First-principles data

* C3H3BrN2O3 [P21/m], -1% biaxial strain in the (001) plane: r2SCAN+D3(BJ) me* 4.20 m₀
* SrMnAs (strontium manganese arsenide) [P4/nmm], at p = 4.5 GPa: HSE (remark: doubtful: it relaxed to a cell whose proportions differ from the given one's by over 8%) bulk modulus B0 62 GPa
* L12 PdCu3 [Pm-3m], +1.5% uniaxial strain along [110], other dimensions held: DFT-LDA calculated Eg 0.0 eV; vs expt.: unstrained PdCu3 (Fm-3m): band gap = 0 eV (a metal, no gap)
* nickel monoaluminide [R-3m]: r²SCAN mean atomic volume 12 Å³/atom; vs expt.: NiAl (Pm-3m): volume = 11.96 Å³/atom (diffraction)
* demicheleite-(Br) (bismuth sulfobromide): r2SCAN+D3(BJ) a-axis length 8.236 Å, cell length b 4.060 Å, cell length c 9.855 Å, volumetric mass density 6.469 g/cm^3, ⟨dNN⟩ 2.748 Å; vs expt.: a = 8.02, b = 4.01, c = 9.7 Å (diffraction, on the paper's own axes), density = 6.83 g/cm³ (298 K, X-ray)
* Zr6GaP2 (zirconium gallium phosphide) [P-62m]: LDA+SOC electronic density of states near the Fermi level (within about 0.2 eV) 0.417 states/eV per atom
* Ti5Ni4Al intermetallic [P4/mmm]: BLYP calculated Eg 0.0 eV
* C4F6 [R-3m]: r2SCANh calculated lowest direct bandgap 7.431 eV
* Cd4Hg3S6Se [R3m]: SOGGA11 calculated lowest direct bandgap 0.860 eV
* AgSbTe2 [R-3m]: r²SCAN longitudinal acoustic velocity (polycrystalline average) 3.347 km s⁻¹, S-wave velocity of the polycrystalline material 1.658 km s⁻¹, Debye temperature from elastic constants 181.8 K; vs expt.: AgSbTe2 (alloy, Fm-3m): longitudinal speed of sound = 2.758 km/s (97% dense, ultrasonic pulse-echo), transverse speed of sound = 1.629 km/s (97% dense, ultrasonic pulse-echo)
* ZrCoNiCu [Pmmm]: r²SCAN E_form -0.2 eV per atom
* Ru4Cu3Ag2 intermetallic [Imm2], at p = 4 GPa: r²SCAN mean atomic volume 13 Å³/atom